Computed values

monoclinic HfVO₄ (001) in P2₁/c, 14.6 Å thick layer / GGA-PBEsol / work function 5.08 eV
monoclinic SrW₂O₆ (010) in C2/m, 4.4 Å thick layer / GGA-PBEsol / electron affinity 3.88 eV
monoclinic MgRuO₄ (001) in P2/c, 7.6 Å thick layer / HSE (remark: doubtful) / computed smallest direct gap 0.961 eV
K3B6O10Cl in R3m / r²SCAN / lattice constant a 10.07 Å / lattice constant c 8.868 Å; vs observed: a = 10.075, c = 8.864 Å (296 K, diffraction)
monoclinic Ga₄Al₂AsSb₅ (100) in C2, 19.2 Å thick layer / DFT-LDA / electron affinity 4.24 eV
tetragonal Zr₄Se₃S in I4mm / r²SCAN / density 6.512 g/cm³ / mean distance to the nearest neighbour 2.697 Å / lattice constant a 5.142 Å / lattice constant c 12.22 Å / mean distance from S to its 6 nearest neighbours 2.793 Å / mean distance from Se to its 6 nearest neighbours 2.838 Å
WN in Pm-3m, O substituting for N, 1 in 12 / GGA-PBEsol / substitution energy -2.01 eV
monoclinic Bi₂Sb₂Ga₂Te₉ in C2/m, free-standing 2D crystal, 2L / r²SCAN+rVV10 / mean distance to the nearest neighbour 2.874 Å / height between the outermost atoms 18.22 Å / mean spacing of the layers 10.45 Å
Sn3Si5 in I-42m, As substituting for Sn (site 1 of 2), 1 in 15 / GGA-PBEsol / computed widest gap near the Fermi level 0.431 eV / computed gap between filled and empty levels 0.000 eV
HgZn3O4 in Pmn21, Bi substituting for Hg, 1 in 4 / r²SCAN+D4 (remark: doubtful: it includes the strain energy of another functional's geometry) / substitution energy -0.96 eV
CaMgPd, (100) film, about 14 Å thick, with Cd for the outermost Mg / r²SCAN / work function 3.86 eV
tetragonal CaZr₄Zn₅ in P4/mmm / GGA-PBEsol / bulk modulus 93 GPa
trigonal NaAcFeH₆ in P3m1 / r²SCAN / computed widest gap near the Fermi level 1.258 eV / computed gap between filled and empty levels 1.258 eV
tetragonal Cu₂Al (001) in I4₁/amd, 16.7 Å thick layer / r²SCAN / work function 4.59 eV
L12 Ni₃Si, In at the Ni position (InNi), sublattice concentration 1/24 / GGA-PBEsol / substitution energy 2.09 eV
tetragonal NbCuIn₂ in P4/mmm, neutral In antisite on the Nb site (InNb), periodic cell with 32 atoms / r²SCAN / mean outward shift of the defect site's first shell of neighbours 0.048 Å / largest shift of a host atom 0.070 Å
tetragonal MgZr₄Rh₅ in P4/mmm / r²SCAN / density of states within about 0.2 eV of the Fermi level 0.786 states/eV per atom
tetragonal MnPt₇Si₂ in I4/mmm / r²SCAN (remark: not the ground state) / volume 15.3 Å³/atom
tetragonal CrFePd₆ in P4/mmm / GGA-PBEsol / net moment 0.88 μB/atom
hexagonal La₃NiSn (101̄0) in P6₃/mmc, 12.8 Å thick layer / r²SCAN+rVV10 / surface energy 0.79 J/m2
Ag2GeS2Se in Cmc21 / GGA-PBEsol / volume 22.7 Å³/atom
trigonal Ti₃IrCo₂ in P3̄m1 / GGA-PBEsol / density of states within about 0.4 eV of the Fermi level 0.985 states/eV per atom / spin polarisation near the Fermi level 11.40 % / largest spin moment on one atom 1.190 μB
HfIrCoAl in I-4m2 / vdW-DF2 / density of states within about 0.4 eV of the Fermi level 0.418 states/eV per atom / spin polarisation near the Fermi level 34.57 % / largest spin moment on one atom 0.937 μB
orthorhombic YPdGa₂ in Cmcm / r²SCAN / energy of formation -0.87 eV/atom